Simulation summary

Calculations on iron antimonide (FeSb2) (space group No. 58) (double counting: fixed, bands: r2scan, kelvin: 600) with r2SCAN+DMFT at 600 K with a fixed double counting, paramagnetic yield a band gap of the paramagnetic state from DMFT of 0.0 eV, a maximum single-axis long-lived local moment of the paramagnetic phase from DMFT of 0.95 Bohr magnetons and a largest single-axis instantaneous local moment from dynamical mean-field theory of 1.86 Bohr magnetons. As measured, FeSb2 (marcasite, orthorhombic Pnnm) has a band gap of 0.03 eV (single crystal, four-probe resistivity).
With r2SCAN, we obtain for HfMo2Mn intermetallic (space group No. 129) a density ρ of 10.54 g/cm3, a formation energy ΔEcp relative to the most competing phases of 52 meV/atom, a cohesive energy per atom of 5.30 eV atom⁻¹ and an electronic density of states at the Fermi level N(EF) of 0.62 per eV per atom.
Calculations on titanium aluminum arsenide (TiAlAs2) (space group No. 156) with r2SCAN+rVV10 yield a ΔEf of -0.77 eV atom⁻¹.
With r2SCAN+U, we obtain for BaMoNaO6W (space group No. 216) a magnetic moment per atom of 0.00 μB per atom.
Calculations on tetragonal AsCuMn with r2SCAN+rVV10 yield a ΔEf of -0.17 eV atom⁻¹.
Calculations on SrInO2(NO2) (space group P21/c) with r2SCAN yield a calculated minimum direct energy gap of 2.37 eV.
With r2SCAN, we obtain for LaMnCoSn2 (space group P4/nmm) a magnetic moment per atom of 0.00 μB per atom.
With r2SCAN, we obtain for zinc gallium germanide (Zn2Ga3Ge5) (space group No. 13) a ΔEf of 0.05 eV atom⁻¹.